Calculated properties

LaCo₂Ni₃ intermetallic in Pmma, #51 was studied in r²SCAN, where its mass density equals 8.33 g/cm^3, its formation energy with respect to competing phases equals 93 meV/atom, its atomization energy per atom equals 4.64 eV per atom and its total DOS at the Fermi energy equals 0.62 per eV per atom.

gadolinium niobium oxide (Gd₂NbO₅) in P4/n, #85 was studied in r²SCAN (remark: the magnetic order is undecided), where its maximum local magnetic moment equals 6.83 μ_B, its μ_0M_s equals 0.00 T and its E(lowest non-FM order) − E(FM) equals -2.8 meV per magnetic atom.

CuAl2SbO6 in I41/amd was studied in r2SCAN+rVV10, where its formation energy equals -2.12 eV per atom.

Within r²SCAN, HfMnNiZn₂Ge₄ in Amm2, #38 is found to have a calculated bandgap energy of 0.00 eV.

HfFe3Ag2As4 in P21/m was studied in r2SCAN+rVV10, where its formation energy equals -0.18 eV per atom.

Within PBEsol+DMFT at 600 K, paramagnetic, iron oxide (FeO₂) in Ima2, #46 (double counting: following, bands: pbesol, kelvin: 600) is found to have a paramagnetic bandgap Eg calculated with DMFT of 0.0 eV, a maximum single-axis long-lived local moment of the paramagnetic phase from DMFT of 3.49 μ_B and a largest single-axis instantaneous local moment from dynamical mean-field theory of 3.73 μ_B.

Within r2SCAN+U+rVV10, gold vanadium chloride (AuVCl₆) in Cmcm, #63 is found to have a volume per atom of 25.1 Å³/atom.

The (110) facet of rubidium lanthanum fluoride (Rb₃LaF₆) in P2₁/c, #14 was studied in r²SCAN, where its surface energy per unit area equals 0.28 J/m².

Within r²SCAN, chromium silicide (Cr₂Si) in P6̄2m, #189 (without spin polarization) is found to have a formation energy of 0.06 eV per atom.

sodium cerium chloride (NaCe₂Cl₆) in P4₂/m, #84 was studied in r2SCAN+U, where its calculated bandgap energy equals 0.51 eV.

Measurements on MgTe (F-43m) find a band gap of 3.5 eV (quoted in the Experimental column of Table 1). magnesium telluride (MgTe) in Pnnm, #58 was studied in r2SCAN+rVV10, where its calculated bandgap energy equals 3.01 eV.

Within r²SCAN, K₂₄Al₂Si₂Sb₆P₆Te in P3̄, #147 is found to have a formation energy of -0.61 eV per atom.

magnesium iron selenide (Mg₂Fe₂Se₅) in P3̄m1, #164 was studied in r2SCAN+rVV10, where its net magnetization equals 0.00 Bohr magnetons per atom.

Within r2SCAN+rVV10, SiBOF₅ in P2₁/m, #11 is found to have a formation energy of -3.14 eV per atom.

Within r²SCAN, the (212) facet of ZrRh₂Pt intermetallic in P4/mmm, #123 is found to have a work function of 4.37 eV.

Within r2SCAN fit to orders, Monte Carlo, TlCuFe2Se2S2 in I-4m2 (transition: Néel) is found to have a T_N from exchange constants fitted to spin-configuration energies of 767 K.